DFT results

Q: What does r2SCAN give for Nb3Co4Zn (space group R-3m, #166)?
A: The volume is 14 Å³ per atom.

Q: What does LDA (VWN) give for YSc2AlN4 (space group Cmmm, #65) (+3.6% biaxial strain in (010), no Poisson relaxation)?
A: The calculated smallest direct gap is 0.263 eV.

Task: estimate the vdW-DF-cx result for NiAu2Si (space group I-4m2, #119) (remark: doubtful: it includes the strain energy of another functional's geometry).
Answer: formation energy 0.0 eV per atom

Task: estimate the HSE06 result for Rb2Ag2TiSe4 (space group C222, #21).
Answer: calculated smallest direct gap 2.498 eV and hole mass (harmonic mean over directions) 0.683 m_e

Q: What does PBEsol give for InGaAl4N6 (space group P3m1)?
A: The bulk modulus is 184 GPa.

Task: estimate the r2SCAN+D3(BJ)-ATM result for Mg2CdHgZnS5 (space group Cm, #8) (remark: doubtful: it includes the strain energy of another functional's geometry).
Answer: formation energy -1.1 eV per atom

Task: estimate the r2SCAN result for strontium molybdate (SrMoO4) (space group C2/c, #15) (constrained to the HgMoO4 lattice).
Answer: static dielectric constant 20
In experiments on unstrained SrMoO4 (I41/a), the static permittivity is 9.49 (ceramic, microwave frequency).

Task: estimate the HSE06 result for V4Cr (space group R-3m) (+0.75% shear strain between [11-20] and [0001]).
Answer: calculated band gap 0.0 eV

Task: estimate the PET-OMat-S (machine-learned potential) result for Ta2FeMo2Ni (space group C2/m).
Answer: volume 15 Å³ per atom

Task: estimate the rVV10 result for ordered W0.5Mo0.5Te2 (space group P-6m2, #187).
Answer: volume 27 Å³ per atom

Task: estimate the MS-B86bl result for zirconium disilicide (ZrSi2) (space group Cmcm, #63) (uniaxial strain ∥ [100]: -1.5%).
Answer: volume 17 Å³ per atom
Experiment gives unstrained ZrSi2 (Cmcm) a volume of 16.79 Å³/atom (diffraction).

Task: estimate the HSE06 result for PdAlSn (space group F-43m, #216).
Answer: volume 19 Å³ per atom

Task: estimate the r2SCAN+D3(BJ) result for ZrTeHBr (space group R3m, #160).
Answer: density 5.903 g/cm³, mean distance to the nearest neighbour 2.491 Å, lattice constant a 3.673 Å, lattice constant c 21.65 Å and mean distance from the Br site to its 6 nearest neighbours 2.830 Å

Task: estimate the PBEsol result for Cs2InScS4 (space group P-3m1, #164).
Answer: volume 25 Å³ per atom

Q: What does rigid-ion Morse (force field) give for Li2O (space group Fm-3m) (+4.5% uniaxial strain along [001])?
A: The energy relative to the unstrained cell is 5.848 meV/atom and the uniaxial stress, positive in tension is 5.290 GPa.

Task: estimate the HSE03 result for MgSn (space group Pm-3m, #221) (constrained to the InSn lattice).
Answer: density of states within about 0.2 eV of the Fermi level 0.457 states/eV per atom

Task: estimate the r2SCAN+rVV10 result for KLiSe (space group Pnma).
Answer: formation energy -1.4 eV per atom

Q: What does PBEsol+DMFT give for Ta2WTi (space group F-43m)?
A: The largest lasting moment of a d shell in the paramagnet is 0.197 μB, the largest instantaneous moment of a d shell is 1.606 μB and the mass enhancement of the quasiparticles is 1.060.

Q: What does LDA give for CsRbGeCl4 (space group I4mm) (-1% uniaxial strain along [110])?
A: The volume is 30 Å³ per atom.

Q: What does PBEsol+DMFT give for V2CP2 (space group C2/m, #12)?
A: The largest lasting moment of a d shell in the paramagnet is 0.066 μB, the largest instantaneous moment of a d shell is 1.768 μB and the mass enhancement of the quasiparticles is 1.147.

Task: estimate the r2SCAN result for TiMo3CN3 (space group P3m1, #156).
Answer: volume 10 Å³ per atom

Task: estimate the HSE06 result for BaRuP (space group P4/nmm).
Answer: volume 27 Å³ per atom

Q: What does BEEF-vdW give for W5Ag (space group Cmmm, #65) ((001) in-plane biaxial strain of -2%)?
A: The volume is 16 Å³ per atom.

Q: What does GLLB-SC give for zinc-blende CdSe (space group F-43m) (+3% uniaxial strain along [111])?
A: The calculated smallest direct gap is 1.256 eV.
Experiment gives unstrained CdSe (sphalerite, F-43m) a band gap of 1.7 eV (300 K, direct).